Formula; Symmetry; Case; Method; Calculated band gap [eV]; measured
Al₃BP₄; P-43m, cubic; -; PBE0; 2.48; -
ZrHfSSe₃; P3m1, trigonal; (0001) biaxial strain, ε = -0.75%; HSE06; 0.78; -
SnGe₇SSe₇; Pm, monoclinic; -; rVV10; 0.71; -
In5N2As3; C2; -1% biaxial strain in the (001) plane; PBEsol; 0.00; -
tantalum dioxide (TaO₂); Pa-3, cubic; -; HSE06; 0.00; TaO2 (P42/mnm): band gap 0.3 eV (film, spectroscopic ellipsometry)
molybdenum diselenide (MoSe₂); R3m, rhombohedral; in the MoS₂ lattice; LDA; 0.53; MoSe2 (3-layer polytype, R3m): optical gap 1.51 eV (nanostructure, 2 layers, photoluminescence)
sodium bismuthate(V) (NaBiO₃); R3c, rhombohedral; Cc input geometry; r²SCAN; 0.79; NaBiO3 (R-3): band gap 2.6 eV
Ge₃Si; C2/m, monoclinic; (100) biaxial strain, ε = +1.6%; PBEsol; 0.00; -
hexagonal yttrium(III) oxide; P-3m1, trigonal; external pressure of 5 GPa; PBE; 4.22; Y2O3 (bixbyite, Ia-3) at ambient pressure: band gap 5.5 eV
MoW₃O₁₂; Pmm2, orthorhombic; +2.4% uniaxial deformation along [010]; PBE0@PBE; 2.57; -
Al₂CoRu; Fm-3m, cubic; -1.6% uniaxial deformation along [111]; PBEsol; 0.00; -
GaIn₂P₃; Imm2, orthorhombic; shear strain of +2.25% between the [010] and [100] directions; HSE06@PBE; 1.60; -
Pb2SeTe; -; sheet; LDA; 0.65; -
AlInP₂; P3m1, trigonal; -; GW (G0W0 from LDA); 2.11; Al0.5In0.5P (alloy, F-43m): smallest direct gap 2.61 eV (film, 6e+17 carriers per cm³, p-type cladding layer in laser structure, photoreflectance)
Ti₂ZrHfO₈; C222, orthorhombic; +2.4% uniaxial deformation along [001]; PBEsol; 2.19; -
bismuth oxysulfide (Bi₂O₂S); R3m, rhombohedral; -; PW91; 1.10; -